Calculated properties

Stillinger-Weber (force field) predicts that Hg3CdSTe3 [Amm2] has a compression modulus of 47 GPa.

DFT (PBEsol) gives Ag3Te [I4/mmm] a volume of 19.3 Å³/atom.

DFT (r2SCAN) predicts that a (1 1 0)-oriented W5As4 surface [I4/m] (6.8 Å thin film) has an E_vac − EF of 4.10 eV.

hybrid DFT (HSE06) predicts that the neutral H_{i} defect in BiSr3S4 [I4/mmm] (32-atom cell, chemical potentials of the pure elements) (remark: doubtful: it includes the strain energy of another functional's geometry) has a defect formation energy of 0.11 eV.

hybrid DFT (HSE06) predicts that the Ge_{Pt} defect in fluorite-type platinum dialuminide (sublattice concentration 1/16) (remark: doubtful) has a substitution energy of 2.09 eV.

DFT (LDA) predicts that a (1 0 0)-oriented AgMgRbTe2 surface [I-4m2] (11.2 Å thin film) has a computed minimum direct energy gap of 0.708 eV.

DFT (LDA) gives the neutral F_{i} defect in Ga4In3P5As2 [Cm] (42 atoms/cell) a computed HOMO-LUMO energy gap ΔEHL of 0.000 eV.

hybrid DFT (HSE06) predicts that Sn3SiO8 [P3] has a density ρ of 3.232 g cm⁻³, an average nearest-neighbor distance of 1.791 Å, a length of lattice vector a of 5.553 Å, a c-axis lattice parameter of 9.854 Å, a mean Si–neighbor distance (4 nearest neighbors) of 1.618 Å and a mean Sn–neighbor distance (4 nearest neighbors) of 1.922 Å.

hybrid DFT (HSE06) gives vanadium on the germanium site in chalcopyrite cadmium germanium diarsenide (sublattice concentration 1/8) a computed widest DOS gap near the Fermi level EF of 0.580 eV, a computed HOMO-LUMO energy gap ΔEHL of 0.580 eV, a total magnetic moment per cell of 1 μB and a max. atomic spin moment ms of 1.366 μB. Measurements on undoped CdGeAs2 (I-42d) find a band gap of 0.53 eV (0 K).

BLYP gives the neutral Ta_{Ni} defect in Ni4RhTa [F-43m] (24 atoms/cell) a D(E) averaged from about 0.4 eV below to about 0.4 eV above EF of 0.903 states/eV per atom.

DFT (PBEsol) gives a neutral B interstitial in Mn3Fe3Ge2 [P-6m2] (24-atom cell, from the pure elements) a defect formation energy of 0.29 eV.

PBEsol+DMFT predicts that a neutral N vacancy in CrN2 [P63/mmc] (54-atom cell) has a largest screened d-shell local moment in the paramagnetic phase of 0.327 μB and a largest instantaneous d-shell moment m_inst of 1.892 μB.

hybrid DFT (HSE06) gives Ga2In2S5Se [C2] a minimum distance between any two atoms of 2.416 Å.

TM predicts that Sn substituting for Te in ZnTe [P6422] (1 in 12) (remark: doubtful) has a total magnetic moment per cell of 0.201 μB and a max. atomic spin moment ms of 0.049 μB.

HISS predicts that the neutral Pt_{Rh} defect in In2Pt5Rh [Pbam] (32 atoms/cell) has a D(E) averaged from about 0.4 eV below to about 0.4 eV above EF of 0.536 states/eV per atom.

hybrid DFT (HSE06) predicts that a (1 1 0)-oriented NbTiCN surface [I41md] (4.6 Å thin film) (remark: doubtful: it includes the strain energy of another functional's geometry) has a surface energy γ of 3.30 J m-2.

r2SCAN+rVV10 gives the B_{Si} defect (next to 3 Ge and 1 Sn) in Si2GeSn [R-3m] (sublattice concentration 1/16) a substitution energy of 1.18 eV.

DFT (LDA) predicts that Zn2Ni2Ca3Sb4 [P-3m1] has a D(E) averaged from about 0.4 eV below to about 0.4 eV above EF of 0.553 states/eV per atom.

DFT (r2SCAN) predicts that Pb3SnPd8 [Pm] has a D(E) averaged from about 0.4 eV below to about 0.4 eV above EF of 0.386 states/eV per atom.

r2SCAN+SOC gives Li substituting for Au (9-fold site) in BaAu3Si [I4mm] (1 in 15) (remark: doubtful: it includes the strain energy of another functional's geometry) a substitution energy of -0.09 eV.

DFT (LDA) predicts that AlB2-type scandium diboride has a D(E) averaged from about 0.4 eV below to about 0.4 eV above EF of 0.307 states/eV per atom.

HSE06+D3(BJ) predicts that Pt5SSe4Te5 [P3m1] has a D(E) averaged from about 0.4 eV below to about 0.4 eV above EF of 0.283 states/eV per atom.

DFT (r2SCAN) gives vanadium on the niobium site in MoNb2Hf [P4/mmm] (sublattice concentration 1/16) a length of lattice vector a of 3.242 Å, a c-axis lattice parameter of 6.924 Å, an avg. dopant–NN distance (13 neighbors) of 2.972 Å and a volumetric strain based on volume per atom of -0.779 %.

hybrid DFT (HSE06) predicts that the Au_{Pd} defect in Ni3PdCa2As4 [P-4m2] (sublattice concentration 1/4) has a D(E) averaged from about 0.4 eV below to about 0.4 eV above EF of 0.372 states/eV per atom.

hybrid DFT (HSE06) gives the (10-10) surface of Zn6Se5Te [P31m] (6.0 Å film) a computed minimum direct energy gap of 3.187 eV.

r2SCAN+rVV10 gives the Ni_{C} defect in disilver carbonate [P21/m] (sublattice concentration 1/6) (remark: doubtful: it includes the strain energy of another functional's geometry) a substitution energy of 3.86 eV.

SevenNet-l3i5 (machine-learned potential) gives the neutral V_{In} defect (next to 4 In and 8 Sc) in In3HfSc2 [P4/mmm] (24-atom cell, chemical potentials of the pure elements) a defect formation energy of 2.09 eV.

DFT (PBEsol) gives wurtzite cadmium(II) selenide a VRH shear modulus G of 14.89 GPa, a Young's modulus (Voigt–Reuss–Hill average) of 40.79 GPa, a second-order elastic constant C11 of 73.30 GPa, a second-order elastic constant C12 of 44.78 GPa, a second-order elastic constant C13 of 37.94 GPa and a second-order elastic constant C33 of 82.32 GPa. As measured, it has a shear modulus of 15.3 GPa, a Young's modulus of 50 GPa, a C11 of 74.6 GPa, a C12 of 45.2 GPa, a C13 of 38.9 GPa and a C33 of 84.5 GPa (wurtzite).

optB88-vdW predicts that a (1 1 0)-oriented CoSnGe surface [F-43m] (14.5 Å thin film) (remark: doubtful: the k-mesh, or the interpolation on it, may be too coarse) has a D(E) averaged from about 0.2 eV below to about 0.2 eV above EF of 0.638 states/eV per atom.

r2SCAN+D3(BJ) predicts that the N_{O} defect (site 1 of 3) in trivanadium heptaoxide [Pmmn] (sublattice concentration 1/28) has a total magnetic moment per cell of 3 μB and a max. atomic spin moment ms of 0.631 μB.

MACE-MPA-0+D3(BJ) (machine-learned potential) predicts that Bi5AuCa8 [I-4] has an E_form of -0.89 eV per atom.

HISS predicts that Ga8PtY2 [P4/mmm] has a D(E) averaged from about 0.4 eV below to about 0.4 eV above EF of 0.293 states/eV per atom.